Calculations on the (0001) surface of MgHfO3 (R-3) with r²SCAN+rVV10 (remark: about 1.4 eV more on a face of like energy) yield a semilocal IP of 6.01 eV and a depth of the conduction band minimum below the vacuum level in semilocal DFT of 0.42 eV.
Calculations on the (010) facet of monoclinic Mg2HgTe3 (Cc) (atoms: as cut) with r²SCAN+rVV10 yield a semilocal IP of 5.27 eV and a depth of the conduction band minimum below the vacuum level in semilocal DFT of 3.55 eV.
Experimentally, Bi2Te3 (R-3m) has an ionisation energy of 5.3 eV (photoemission threshold) and an electron affinity of 5.2 eV. With r²SCAN, we obtain for the (0001) facet of rhombohedral Bi2Te3 a semilocal IP of 5.37 eV and a depth of the conduction band minimum below the vacuum level in semilocal DFT of 4.49 eV.
With r²SCAN+rVV10, we obtain for the (11-1) facet of monoclinic ordered MgSnAs0.5P1.5 (C2) (against: TiO2) (remark: about 0.7 eV less on a face of like energy) a semilocal IP of 5.54 eV and a depth of the conduction band minimum below the vacuum level in semilocal DFT of 3.97 eV.
With r²SCAN+rVV10, we obtain for the (0001) surface of Ba5Ta4O15 (P-3m1) (against: ZnO) a semilocal IP of 5.16 eV and a depth of the conduction band minimum below the vacuum level in semilocal DFT of 1.58 eV.
Calculations on the (112) facet of tetragonal BaLa2ZnO5 (I4/mcm) with r²SCAN yield a semilocal IP of 4.85 eV and a depth of the conduction band minimum below the vacuum level in semilocal DFT of 1.26 eV.
Measurements on the (110) surface of ZnTe (F-43m) find an ionisation energy of 5.75 eV ((110) face). Measurements on ZnTe (F-43m) find an electron affinity of 3.53 eV. Calculations on the (110) facet of cubic ZnTe with r²SCAN+rVV10 yield a semilocal IP of 5.36 eV and a depth of the conduction band minimum below the vacuum level in semilocal DFT of 3.53 eV.
Calculations on the (001) facet of orthorhombic CaGe2O5 (Cmce) with r²SCAN+rVV10 (remark: the crystal distorts in a learned potential) yield a semilocal IP of 6.47 eV and a depth of the conduction band minimum below the vacuum level in semilocal DFT of 3.30 eV.
Calculations on the (101) facet of monoclinic ordered CdSnSb0.5P1.5 (C2) with r²SCAN+rVV10 yield a semilocal IP of 5.15 eV and a depth of the conduction band minimum below the vacuum level in semilocal DFT of 4.68 eV.